1. CdSnBr6 [R3]: PBE+D3(BJ) incompressibility 13 GPa
2. Cs4ZrSnI12 [R-3m], +2.25% equibiaxial strain in (11-20): DFT (PBE) (remark: doubtful) directionally averaged hole effective mass (harmonic mean) 1.059 m_e
3. V2RuCoSi2 [R-3m], -1.5% equibiaxial strain in (0001): DFT (PBEsol) mean atomic volume 14.1 Å3/atom
4. TaNbP2 [Pmm2], applied [001]–[010] shear of +1.8%: DFT (PBEsol) DOS within ~0.2 eV of E_F 0.181 states/eV per atom, total energy per atom referenced to zero strain 3.271 meV per atom, shear stress component 3.742 GPa
5. Ti2TaNbSe8 [C2/m]: DFT (LDA) crystallographic density D_x 6.745 g cm⁻³, mean nearest-neighbor separation 2.505 Å, unit-cell edge length a 11.22 Å, b-axis lattice constant 6.834 Å, unit cell dimension c 6.432 Å, lattice angle β of the conventional cell 90.70 deg
6. TiCo6Ge6 [P6/mmm]: DFT (PBE) formation energy -0.28 eV/atom
7. divanadium hydride (V2H) [I41/amd], -2% equibiaxial strain in (001): DFT (PBE) DOS within ~0.4 eV of E_F 0.695 states/eV per atom
8. GeSi7 [R3m], +2% (0001) biaxial strain, out-of-plane dimension fixed: DFT (LDA) mean nearest-neighbor separation 2.367 Å, shortest Ge nearest-neighbour distance 2.402 Å, longest Ge bond length in the first coordination shell 2.404 Å
9. PtAu [P-6m2]: WC DOS within ~0.2 eV of E_F 0.551 states/eV per atom, mean magnitude of the group velocity on the Fermi surface 6.647 10⁵ m/s
10. MoWN2 [P-6m2]: DFT (LDA) DOS within ~0.2 eV of E_F 0.531 states/eV per atom, mean magnitude of the group velocity on the Fermi surface 6.407 10⁵ m/s
11. NbNBr [Cmmm]: PET-OMat-S (machine-learned potential) lowest zone-centre optic mode frequency (negative when imaginary) -228.6 1/cm
12. CuGe3Te4 [Cmmm], -0.8% uniaxial deformation along [001]: DFT (LDA) calculated bandgap 0.00 eV
13. CoPdNi2Ge4 [Pm]: DFT (PBE) (remark: doubtful: it includes the strain energy of another functional's geometry) formation energy -0.28 eV/atom
14. ScLaBiFeO6 [R3], -1.5% uniaxial deformation along [0001]: DFT (r2SCAN) (remark: not the ground state) maximum site-projected spin moment 3.860 μ_B, total energy per atom referenced to zero strain 1.152 meV per atom, uniaxial tensile stress (negative in compression) -1.945 GPa
15. SnMoTe4, sheet: SevenNet-0 (machine-learned potential) lowest zone-centre optic mode frequency (negative when imaginary) 28.46 1/cm
16. Al3B5N8 [P3m1]: PBE+D3(BJ) formation energy -0.53 eV/atom
17. In2GeHfO7 [Cm]: DFT (PBE) effective mass of electrons 0.37 m_e
18. Ag2ClBr [P4/nmm]: PBE+D3 mean atomic volume 22.6 Å3/atom
19. Hf3ZrO8 [P-4m2]: PET-OMAD-S (machine-learned potential) mean atomic volume 10.9 Å3/atom
20. AgCu2Sn [F-43m]: DFT (PBE) DOS within ~0.2 eV of E_F 0.232 states/eV per atom, mean magnitude of the group velocity on the Fermi surface 11.42 10⁵ m/s
21. AgNaO [P4/mmm]: DFT (PBE) C44 16.92 GPa, ν_H 0.268, v_L (polycrystal) 4.230 km/s, S-wave velocity of the polycrystalline material 2.382 km/s, Debye temperature (elastic) 311.3 K
22. diindium monoxide (In2O) [Pn-3m]: WC mean atomic volume 21.6 Å3/atom
23. H3AlO3 [P212121], +2% equibiaxial strain in (001): DFT (PBE) mean atomic volume 7.1 Å3/atom [experiment: unstrained H3AlO3 (P21/c): volume 7.64 Å³/atom (diffraction)]
24. PbSi2N4 [Cc]: DFT (PBE) crystallographic density D_x 6.260 g cm⁻³, mean nearest-neighbor separation 1.790 Å, unit-cell edge length a 6.717 Å, b-axis lattice constant 10.15 Å, unit cell dimension c 5.904 Å, lattice angle β of the conventional cell 122.7 deg